3R-MoTe2 by r2SCAN+rVV10 => compression modulus 39 GPa; vs experiment: MoTe2 (P63/mmc): bulk modulus = 39.4 GPa (by x-ray diffraction under pressure, on a powder)
Sr5Pd2Sn (space group I4/mcm) by r2SCAN meta-GGA => compression modulus 32 GPa
δ-SnAu by r2SCAN meta-GGA => compression modulus 86 GPa
TaCr3Ag2S8 (space group R-3m) by r2SCAN meta-GGA => compression modulus 86 GPa
Sn2Fe (space group C2/m) by r2SCAN meta-GGA => compression modulus 58 GPa
TaCo4Al3 (space group I4/mmm) by r2SCAN meta-GGA => compression modulus 198 GPa
Ag6SeF12 (space group R-3) by r2SCAN meta-GGA => compression modulus 61 GPa
ordered Hf0.8Ti0.2C (space group I4/m) by r2SCAN meta-GGA => compression modulus 246 GPa
La2Zn7In (space group P-4m2) by r2SCAN meta-GGA => compression modulus 74 GPa
Fe4LaSi (space group Cmmm) by r2SCAN meta-GGA => compression modulus 111 GPa
Zn3Au4Ti (space group P4/mmm) by r2SCAN meta-GGA => compression modulus 138 GPa
Al9PtBa (space group P6_3/mmc) by r2SCAN meta-GGA => compression modulus 78 GPa